Calculated properties

Calculations on a free-standing 2D crystal of Ge4SeS3 with LDA+SOC yield a conduction band minimum below the vacuum level of 3.71 eV.
With PBE, we obtain for a Mn-on-Fe substitution (site 1 of 2) in Fe2CoNiB4 [Pm, No. 6] (substituted fraction x = 1/8) a substitution energy of -0.17 eV.
Calculations on sulfur [P3121, No. 152] with PBE+D3(BJ) yield a lattice parameter along the a axis of 4.332 angstrom, a c of 4.425 angstrom, a density of 2.220 g cm⁻³, a mean distance to the closest neighbouring atom of 2.082 angstrom and a mean bond length at the S site for 2-fold coordination of 2.082 angstrom. As measured, S (rhombic α, Fddd) has a density of 2.07 g/cm³ (293 K).
Calculations on the (001) facet of B20 chromium monosilicide (6.8-Å-thick slab) with PBE (remark: doubtful) yield a work function of 4.38 eV. When CrSi (P213) is measured, the work function is 3.47 eV (298 K).
With vdW-DF-cx, we obtain for ScAlN2 [Cm, No. 8] a directionally averaged hole effective mass (harmonic mean) of 0.466 m₀.
Calculations on the (11-20) facet of HfZrCN [R3m, No. 160] (9.8-Å-thick slab) with vdW-DF yield a density of electronic states g(E) within roughly 0.2 eV on either side of the Fermi level of 0.389 states/eV per atom.
With MACE-MPA-0 (machine-learned potential), we obtain for a neutral Cr vacancy in Cr3Fe3Ge2 [P-6m2] (24-atom cell, from the pure elements) a defect formation enthalpy ΔHf of 0.67 eV.
Calculations on the (100) facet of IrNiGaBi [Pmn21, No. 31] (3.9-Å-thick slab) with LDA yield a work function of 4.18 eV.
With r2SCAN, we obtain for a H-on-O substitution in CsOs2O6 [I41/amd, No. 141] (substituted fraction x = 1/24) a lattice parameter along the a axis of 7.167 angstrom, a c of 10.14 angstrom, a doped-site bond distance d_avg, averaged over the 2 nearest neighbours of 1.881 angstrom and a ΔV/V (per-atom volumes) of -0.383 %.
Calculations on the (110) facet of titanium nitride (10.5-Å-thick slab) with PBEsol yield a density of electronic states g(E) within roughly 0.2 eV on either side of the Fermi level of 0.458 states/eV per atom.
With PBE, we obtain for MnP-type platinum monogermanide a volume of 17.0 Å3/atom. Experiment gives it a volume of 16.08 Å³/atom (diffraction).
With PBEsol, we obtain for Cs substituting for Ba in Ba2NbTiO6 [P4/mmm] (1 in 6) a density of electronic states g(E) within roughly 0.4 eV on either side of the Fermi level of 0.174 states/eV per atom.
Calculations on a neutral Sb vacancy defect (site 2 of 3) in BiSb3S2Te4 [Cm, No. 8] (30-atom supercell, referenced to the pure elements) with r2SCAN+D4 (remark: doubtful: it includes the strain energy of another functional's geometry) yield a defect formation enthalpy ΔHf of 1.61 eV.
Calculations on a free-standing 2D crystal of 2H beta-gallium selenide (2L) with PBE0@PBE yield a conduction band minimum below the vacuum level of 3.26 eV. Experiment gives GaSe (phase not stated) an electron affinity of 3.35 eV.
Calculations on the (0001) facet of corundum-type indium oxide (7.3-Å-thick slab) with HSE06@PBE yield a conduction band minimum below the vacuum level of 4.90 eV. As measured, In2O3 (Ia-3) has an electron affinity of 4.5 eV.
Calculations on BaSrTi2O6 [Fm-3m] with WC (remark: doubtful: it includes the strain energy of another functional's geometry) yield a formation energy per atom of -3.23 eV atom⁻¹.